Computed values

## rhombohedral Mn2FeRuO6 (R3)
r2SCAN+U results
magnetization M: 0.2 Bohr magnetons per atom

## orthorhombic K2Mn3F9 (Cmmm), double counting: following, bands: r2scan, kelvin: 600
r2SCAN+DMFT at 600 K, paramagnetic results
remark: probably too wide
DMFT band gap in the paramagnetic phase: 3.4 eV

## orthorhombic SrMg2O3(1 0 3) surface (Immm)
r2SCAN+rVV10 results
surface energy σ: 1.4 J m⁻²

## trigonal Ni3C2 (P-3m1)
r²SCAN results
volume per atom: 9 A^3/atom

## orthorhombic Cr6B (Pmmm)
r²SCAN results
magnetization M: 0.1 Bohr magnetons per atom

## rhombohedral BeCrN2 (R3m)
PBEsol results
bulk modulus B: 293 GPa

## orthorhombic-I HfO2
r²SCAN results
volume per atom: 11 A^3/atom
measured: volume 11.04 Å³/atom (diffraction)

## orthorhombic Fe2CH4S3 (Cmcm)
r2SCAN+rVV10 results
magnetization M: 0.0 Bohr magnetons per atom

## monoclinic Ba2CuCoN2 (P21/m)
r²SCAN results
volume per atom: 21 A^3/atom

## TaPtGa (F-43m)
r²SCAN results
ρ: 13.60 g/cc
cohesive energy per atom: 6.15 eV/atom

## cubic Fe5CoGe2 (Pn-3m), transition: Curie
r2SCAN linear response results
Curie temperature T_C in the mean-field approximation (linear-response method): 1607 K
paramagnetic Curie temperature θ_p from linear-response theory: 1564 K
width of the magnon spectrum calculated by linear response: 789 meV

## tetragonal Ba2Al2Se5 (I-42m)
r²SCAN results
E_f: -1.5 eV/atom

## orthorhombic CaCO3 (C2221)
DD-r2SCANH results
difference between the lowest direct and fundamental band gaps (E_dir − E_g) in DD-r2SCANH: 0.01 eV

## orthorhombic RuIrSn6 (C2221)
r²SCAN results
ρ: 9.52 g/cc
ΔE vs. competing phases: 71 meV atom⁻¹
cohesive energy per atom: 4.24 eV/atom
DOS at the Fermi level: 0.43 per eV per atom

## triclinic SiAs2Se7 (P1)
r2SCAN+rVV10 results
ρ: 4.18 g/cc
ΔE vs. competing phases: 35 meV atom⁻¹
cohesive energy per atom: 3.17 eV/atom

## tetragonal ThFeSi (I41md)
r²SCAN results
volume per atom: 20 A^3/atom